{"compound": "Cd5MgS3Te3", "space_group": "Cm, no. 8", "method": "GGA-PBEsol", "atomic volume [Å³ per atom]": 28.6}
{"compound": "L12 Fe3Ga", "space_group": "Pm-3m, no. 221", "method": "SevenNet-0 (machine-learned potential)", "atomic volume [Å³ per atom]": 12.2, "experiment": "volume 12.45 Å³/atom (diffraction)"}
{"compound": "zinc cyanamide (ZnCN2)", "space_group": "R-3m, no. 166", "method": "WC", "atomic volume [Å³ per atom]": 10.6, "experiment": "ZnCN2 (I-42d): volume 13.16 Å³/atom (293 K, diffraction)"}
{"compound": "CuP2Si", "space_group": "I-42d, no. 122", "system": "-2.4% uniaxial strain along [100]", "method": "PET-OMAD-S (machine-learned potential)", "atomic volume [Å³ per atom]": 17.4}
{"compound": "AlBGa3N5", "space_group": "R3m, no. 160", "method": "GGA-PBEsol", "atomic volume [Å³ per atom]": 10.1}
{"compound": "Ba2Mg2OSb2", "space_group": "I4/mmm, no. 139", "method": "GGA-PBEsol", "atomic volume [Å³ per atom]": 26.4}
{"compound": "BaCa2SrTe8", "space_group": "P422, no. 89", "method": "r²SCAN", "atomic volume [Å³ per atom]": 34.5}
{"compound": "Ca3GeO", "space_group": "Imma, no. 74", "system": "+0.75% uniaxial strain along [010]", "method": "GGA-PBEsol", "atomic volume [Å³ per atom]": 20.5, "experiment": "unstrained Ca3GeO (Pm-3m): volume 21.14 Å³/atom (diffraction)"}
{"compound": "Mo3Nb4W2", "space_group": "P-3m1, no. 164", "system": "+1% biaxial strain in the (0001) plane", "method": "GGA-PBEsol", "atomic volume [Å³ per atom]": 16.4}
{"compound": "NbPt3", "space_group": "P2_1/m, no. 11", "system": "at 10 GPa", "method": "PET-OMAD-S (machine-learned potential)", "atomic volume [Å³ per atom]": 14.8, "experiment": "NbPt3 (P21/m) at ambient pressure: volume 15.35 Å³/atom (diffraction)"}
{"compound": "CoPTa4", "space_group": "P4/mcc, no. 124", "method": "PET-OMat-S (machine-learned potential)", "atomic volume [Å³ per atom]": 15.6}
{"compound": "Au7In2Ga2", "space_group": "C2/m", "system": "at 15 GPa", "method": "PET-OMAD-S (machine-learned potential)", "atomic volume [Å³ per atom]": 16.6}
{"compound": "platinum(II,IV) oxide (Pt3O4)", "space_group": "Pm-3n, no. 223", "system": "-0.5% uniaxial strain along [001]", "method": "SevenNet-l3i5 (machine-learned potential)", "atomic volume [Å³ per atom]": 13.0}
{"compound": "HfS10Ti4", "space_group": "P-3m1, no. 164", "system": "+3% biaxial strain in the (0001) plane", "method": "rev-vdW-DF2", "atomic volume [Å³ per atom]": 20.4}
{"compound": "Sn3Ge2C7", "space_group": "P3m1", "method": "PET-OMat-S (machine-learned potential)", "atomic volume [Å³ per atom]": 13.5}
{"compound": "CdNiPdSc", "space_group": "F-43m, no. 216", "method": "GGA-PBEsol", "atomic volume [Å³ per atom]": 15.9}
{"compound": "GdNSc2Zn", "space_group": "P4/mmm, no. 123", "method": "GGA-PBEsol", "atomic volume [Å³ per atom]": 18.2}
{"compound": "CoNi3Cu2", "space_group": "P3m1", "method": "PET-OMat-S (machine-learned potential)", "atomic volume [Å³ per atom]": 11.1}
{"compound": "SnZr2S3Se3", "space_group": "R3", "method": "rev-vdW-DF2", "atomic volume [Å³ per atom]": 24.5}
{"compound": "Mo3S3Se2Te", "space_group": "P3m1", "method": "GFN1-xTB (tight binding)", "remark": "doubtful: it relaxed to a cell whose proportions differ from the given one's by over 8%", "atomic volume [Å³ per atom]": 18.6}
{"compound": "Cu3InSe2", "space_group": "C2/m, no. 12", "method": "r²SCAN", "atomic volume [Å³ per atom]": 19.6}
{"compound": "Ag2CoY8", "space_group": "C2/m, no. 12", "system": "+0.75% uniaxial strain along [001]", "method": "r²SCAN", "atomic volume [Å³ per atom]": 26.9}
{"compound": "W2Mo", "space_group": "Cmcm", "system": "+1.6% biaxial strain in the (001) plane", "method": "CHGNet 0.3.0 (machine-learned potential)", "atomic volume [Å³ per atom]": 16.3}
{"compound": "C2TaTi3Tl2", "space_group": "P3m1, no. 156", "method": "GAM", "atomic volume [Å³ per atom]": 15.6}